Task: estimate the DFT (PBE) result for a neutral W vacancy (next to 3 S and 3 Se) in W2SSe3 (P3m1, trigonal) (24-atom supercell, referenced to the pure elements) (remark: doubtful: it includes the strain energy of another functional's geometry).
Answer: ΔE_f 5.05 eV

Task: estimate the DFT (PBEsol) result for Se-site P in Pb3SnSeTe3 (P4/mmm, tetragonal) (1 in every 4 substituted).
Answer: calculated occupied-unoccupied gap 0.000 eV

When Ti2N (P42/mnm) is measured, the volume is 12.37 Å³/atom (diffraction).
Q: What does rVV10 give for epsilon-Ti2N (P4_2/mnm, tetragonal)?
A: The V/N is 12.6 A^3/atom.

Q: What does DFT (PBEsol) give for a neutral Ti vacancy in ScTiCo4 (F-43m) (24-atom cell, from the pure elements) (remark: doubtful: it includes the strain energy of another functional's geometry)?
A: The ΔE_f is 2.58 eV.

Q: What does DFT (PBEsol) give for Si-site As (site 2 of 4) in Zr2TiPtSi4 (Pm, monoclinic) (-2% biaxial strain in the (001) plane (indexed on the ordered cell), 25% As doping) (remark: doubtful: the average over energy may be far from the value at the Fermi level itself, and can even change the other way)?
A: The DOS near E_F (about ±0.4 eV) is 0.519 states/eV per atom.

Task: estimate the DFT (PBEsol) result for CsRbCu2O4(010) (Amm2, orthorhombic) (12.7 Å thick film).
Answer: VBM depth below vacuum 3.63 eV

Task: estimate the DFT (PBE) result for gamma-TiCu(001) (5.8 Å thick film).
Answer: DOS near E_F (about ±0.2 eV) 2.253 states/eV per atom

Task: estimate the PET-OMAD-S (machine-learned potential) result for a neutral Pd vacancy (site 1 of 2) in Pd3Cu (I4/mmm, tetragonal) (supercell size: 32 atoms, chemical potential limit: Cu-rich).
Answer: ΔE_f 1.42 eV

Q: What does DFT (PBE) give for Bi substituting for Sn in GeSi2C2Sn (I-4m2) (1 in 5)?
A: The ΔE_sub is 2.15 eV.

Task: estimate the DFT (PBEsol) result for Sb-site Te (site 1 of 2) in Al5PAs2Sb2 (Cm, monoclinic) (1 in every 6 substituted).
Answer: calculated largest eigenvalue gap in the neighborhood of the Fermi level 1.020 eV and calculated occupied-unoccupied gap 0.000 eV

Task: estimate the DFT (PBEsol) result for Ga-site Cd in GaAlAsBi (R3m, rhombohedral) (1 in every 7 substituted).
Answer: DOS near E_F (about ±0.4 eV) 0.121 states/eV per atom

When ZrO2 (tetragonal, P42/nmc) is measured, the mean surface energy is 0.9 J/m² (powder, nanostructure, surface enthalpy, nanocrystalline, area from XRD crystallite size, oxide melt solution calorimetry).
Q: What does PET-OMat-S (machine-learned potential) give for t-ZrO2(100) (7.2 Å thick film)?
A: The surface energy is 0.91 J m⁻².

Task: estimate the DFT (PBE) result for Ga4AlP2As3(11-20) (R3m, rhombohedral) (7.8 Å thick film) (remark: doubtful: it includes the strain energy of another functional's geometry).
Answer: surface energy 0.64 J m⁻²

Q: What does DFT (PBEsol) give for Cl-site O in Ba2PCl (R-3m, rhombohedral) (25% O substitution)?
A: The calculated largest eigenvalue gap in the neighborhood of the Fermi level is 0.958 eV and the calculated occupied-unoccupied gap is 0.000 eV.

Task: estimate the DFT (PBE) result for the (0001) surface of Rh2O3 (R-3c) (4.7 Å film).
Answer: surface energy 1.11 J m⁻²

Task: estimate the DFT (PBE) result for the (11-20) surface of MgCd3Se2Te2 (P3m1) (11.3 Å film).
Answer: surface energy 0.19 J m⁻²